First-principles data

At the GGA-PBEsol level, a neutral Sb vacancy (6-fold site) in Sr3Zn4Sb4 (C2/m) (33-atom cell, from the pure elements) shows an energy of formation of -0.22 eV. According to GGA-PBEsol, the (010) surface of PdNiSi2 (Pmc21) (11.7 Å film) has a surface energy σ of 2.04 J/m2. At the GGA-PBEsol level, the (11$\bar{2}$0) Ga$_2$InAsSb$_2$ surface (P3m1) (6.5 Å film) shows a surface energy σ of 0.49 J/m2. According to MACE-MPA-0 (machine-learned potential), the (001) FeCo$_2$ surface (Cmcm) (6.1 Å film) has a surface energy σ of 2.06 J/m2. At the GGA-PBE level, Y$_2$TiAlN$_4$ (P$\bar{4}$2m) shows an average DOS within approximately ±0.4 eV of the Fermi level of 0.314 states/eV per atom. At the r²SCAN level, HfZrVN$_3$ (P3m1) (remark: doubtful) shows an average DOS within approximately ±0.2 eV of the Fermi level of 0.500 states/eV per atom. As measured, undoped Si3N4 (P31c) has an optical gap of 5.6 eV (powder, diffuse reflectance edge). At the HSE06@PBE level, neutral N$_{i}$ in alpha-silicon nitride (28-atom cell) shows a theoretical maximum bandgap in the neighbourhood of the Fermi energy of 2.456 eV, a theoretical energy of the lowest unoccupied state relative to the highest occupied state of 2.089 eV, a net μ$_{spin}$ per cell of 1 Bohr magnetons and a maximum spin magnetic moment on a single atom of 0.189 Bohr magnetons. According to SevenNet-0 (machine-learned potential), neutral Vac$_{Pt}$ in L1₁-ordered PtCu (32-atom cell, Cu-rich) has an energy of formation of 1.00 eV.